DFT results

PtSi$_{2}$ (Fm$\bar{3}$m)
functional: SCAN
remark: doubtful
average Fermi velocity: 7.570 10⁵ m/s

Pb$_{2}$HfTiO$_{6}$ (Imm2)
functional: DFT-PBEsol
compression modulus: 116 GPa

ZnAt$_{2}$ (P$\bar{3}$m1)
functional: rVV10
volume: 35.7 Å3/atom

SnGeO$_{4}$ (Pmmm), ε = +4.5% along [100], all other strain components zero
functional: DFT-HSE06
theoretical direct band gap: 2.078 eV
E$_{strain}$: 30.01 meV per atom
σ$_{uniaxial}$ (tensile > 0): 18.85 GPa

Ca$_{2}$RhAgGa (Imm2)
functional: DFT-HSE06
lowest optical-branch frequency at the BZ center (negative for an imaginary mode): 89.34 cm-1

RhIn2 (P4/mmm)
functional: DFT-HSE06
remark: doubtful: it includes the strain energy of another functional's geometry
formation enthalpy: -0.51 eV/atom

Be$_{4}$Te$_{3}$Se (Amm2), biaxial ε$_{∥}$ = +2%, (010) plane
functional: DFT (LDA)
theoretical energy band gap: 2.01 eV

CaYAgGa (F$\bar{4}$3m)
functional: DFT-PBEsol
elastic tensor component C$_{44}$: 42.91 GPa
direction-averaged Drude plasma frequency: 4.587 eV
product of resistivity and electron mean free path, averaged over directions: 13.02 10⁻¹⁶ Ω m²
ν$_{H}$: 0.294
isotropic aggregate V$_{P}$: 4.187 km s⁻¹
isotropic aggregate V$_{S}$: 2.262 km s⁻¹

Cs2TiI2Br4 (I4/mmm)
functional: DFT-HSE06
theoretical energy band gap: 2.22 eV
measured: Cs2TiI2Br4 (alloy, Fm-3m): optical gap 1.13 eV (indirect optical onset)

MgZn$_{3}$Si$_{2}$S$_{8}$ (R$\bar{3}$m)
functional: PET-OMat-S (machine-learned potential)
volume: 18.5 Å3/atom

Mg$_{2}$InN (R$\bar{3}$m)
functional: DFT-PBEsol
electronic DOS in a window of about ±0.2 eV centered on the Fermi energy: 0.260 states/eV per atom
average Fermi velocity: 6.046 10⁵ m/s
Voigt–Reuss–Hill shear modulus: 33.94 GPa
modulus of elasticity (Hill average): 86.63 GPa
elastic tensor component C$_{11}$: 171.6 GPa
elastic tensor component C$_{12}$: 45.10 GPa

RuRh4Ti5 (P4/mmm)
functional: DFT-PBEsol
lowest optical-branch frequency at the BZ center (negative for an imaginary mode): 60.79 cm-1

ZrO2 (P42/nmc)
functional: WC
theoretical direct band gap: 4.092 eV
measured: ZrO2 (tetragonal, P42/nmc): smallest direct gap 5.87 eV (film, nanostructure, 5 nm layers in Al2O3 nanolaminate, Al2O3 absorption subtracted, optical transmission and reflection)

HfZr$_{4}$Cu (P4/mmm), in the unit cell of HfZr$_{4}$Ag
functional: DFT-HSE06
lowest optical-branch frequency at the BZ center (negative for an imaginary mode): 63.15 cm-1

InGa$_{4}$N$_{5}$ (Imm2)
functional: PET-OMat-S (machine-learned potential)
Voigt–Reuss–Hill shear modulus: 92.60 GPa
modulus of elasticity (Hill average): 231.2 GPa
ν$_{H}$: 0.248
empirically predicted hardness H$_{V}$: 13.98 GPa
isotropic aggregate V$_{P}$: 6.711 km s⁻¹
isotropic aggregate V$_{S}$: 3.884 km s⁻¹

Tl2HSeBr (P21/m), +2.4% biaxial strain in the (001) plane
functional: DFT-PBEsol
volume: 26.9 Å3/atom

BeCdSn$_{2}$As$_{4}$ (I$\bar{4}$2m)
functional: DFT-PBEsol
compression modulus: 61 GPa

RbKCsRhH6 (P3m1)
functional: PET-OMAD-S (machine-learned potential)
compression modulus: 11 GPa

W3Mo6MnCr2 (Imm2)
functional: DFT-r2SCAN
formation enthalpy: 0.14 eV/atom

AgMnInTe$_{3}$ (P1)
functional: DFT-r2SCAN
electron effective mass: 0.16 m0

CuRh$_{2}$Al$_{4}$ (Cmmm)
functional: DFT-PBEsol
remark: without LO-TO splitting
highest-frequency Γ mode without LO–TO splitting: 374 cm-1

Fr2TlGaCl6 (Fm-3m), on the lattice of Fr2TlInCl6
functional: DFT-r2SCAN
theoretical energy band gap: 3.20 eV

AlPGeS (P3m1)
functional: PET-OMat-S+D3(BJ) (machine-learned potential)
volume: 21.0 Å3/atom

15R-zinc monosulfide, -1.5% [1$\bar{1}$00] uniaxial strain
functional: DFT-PBEsol
theoretical direct band gap: 2.098 eV
measured: ZnS (sphalerite, F-43m): band gap 3.8 eV (p-type)